Computed values

r²SCAN run on TmRhSn (#189) finished: V/N = 20 Å³/atom [experiment: volume 20.17 Å³/atom (diffraction)]
LDA run on TiPd₃ (#194), (202̄1) face finished: surface formation energy = 2.3 J m⁻²
r²SCAN run on K₂AgSb (#63) finished: r2SCAN-calculated ε_inf = 6.48
r²SCAN run on Hg₂Ni₂O₇ (#227) finished: density ρ = 8.92 g/cc, atomisation energy per atom = 3.23 eV atom⁻¹, total DOS at the Fermi energy = 0.341 per eV per atom
r2SCAN+rVV10 run on BaV4Sb2O16 (P-3) finished: V/N = 15 Å³/atom
r²SCAN run on Cu₂SiO₃ (#62) finished: magnetic moment = 0.0 μB/atom
r2SCAN+U+rVV10 run on Cu5O5N (P-1) finished: rigidity modulus = 23 GPa, modulus of elasticity in tension = 60 GPa
r2SCANh run on CaCdSn2As4 (I-4) finished: V/N = 30 Å³/atom